Compound  Symmetry  System  measured  Method  Remark  Theoretical minimum direct energy gap [eV]
zincblende CdTe  -  -  band gap 1.44 eV (cubic, direct)  HSE06@PBE  -  1.431
CdI2-type ZnH₂O₂  -  -  -  GLLB-SC  -  5.280
Cd₄S₃Se  No. 215  -  -  HSE06@PBE  -  1.818
CdZnS₂  No. 115  -  -  PBE0  -  3.079
Ga2InP3  I-4m2  -  -  DFT-PBE  -  1.224
B3 AlSb  -  biaxial ε∥ = +1.5%, (001) plane  unstrained AlSb (F-43m): smallest direct gap 2.22 eV  GLLB-SC  -  2.389
tetragonal KHF₂  -  at 8 GPa  -  HSE06@PBE  -  10.25
GaBAsSb  R3m  +0.8% biaxial strain in the (0001) plane  -  HSE06@PBE  -  1.410
RbSnAs  No. 186  -  -  GW (G0W0@PBE)  doubtful: the step to a band edge, which was taken from another method's bands, may not hold here  0.564
MgZn₂S₃  No. 156  -  -  DFT-PBEsol  -  2.258
LiScS₂  No. 166  +0.75% strain applied along the [1-100] axis  -  PW91  -  2.368
cubic Rb₂GeF₆  -  -  -  r2SCAN+rVV10  -  7.156
InAlP₂  No. 115  +2.4% (100) biaxial strain, out-of-plane dimension fixed  Al0.5In0.5P (alloy, F-43m): smallest direct gap 2.69 eV (film, 5 K)  GW (G0W0@PBEsol)  -  1.969
SiGe  P-6m2  -2.4% biaxial strain in the (10-10) plane  -  DFT-HSE06  -  0.846
YScN₂  No. 115  constrained to the YGaN₂ lattice  -  PBE0  -  3.881
CaMg₂As₂  No. 164  -  -  GW (G0W0@PBE)  -  2.463
RbO₃F  No. 160  -  -  B3LYP  -  4.475
BN  No. 42  biaxial ε∥ = -0.5%, (010) plane  BN (hexagonal (h-BN), P63/mmc): smallest direct gap 6.4 eV (film, 300 K, photocurrent spectroscopy)  DFT-HSE06  -  5.950
ZnO  F-43m  +1.2% biaxial strain in the (001) plane  unstrained ZnO (zinc blende, F-43m): band gap 3.27 eV  HSE06@PBE  -  2.388
HfGeN₂  No. 160  -  -  DFT-PBEsol  -  1.371
GaAl₂P₃  No. 119  +1.6% strain applied along the [001] axis  -  DFT (LDA)  -  1.760
rocksalt NaCl  No. 225  at 6 GPa  NaCl (Fm-3m) at ambient pressure: band gap 8.6 eV (298 K)  DFT-PBEsol  -  5.711
zinc-blende CdS  F-43m  -  band gap 2.4 eV (zincblende, 300 K, direct)  rSCAN  -  1.408
2H-SiC  P63mc  +1.5% shear strain between [0001] and [11-20]  unstrained SiC (3C, F-43m): smallest direct gap 6.0 eV (298 K)  GW (G0W0@PBE)  -  4.999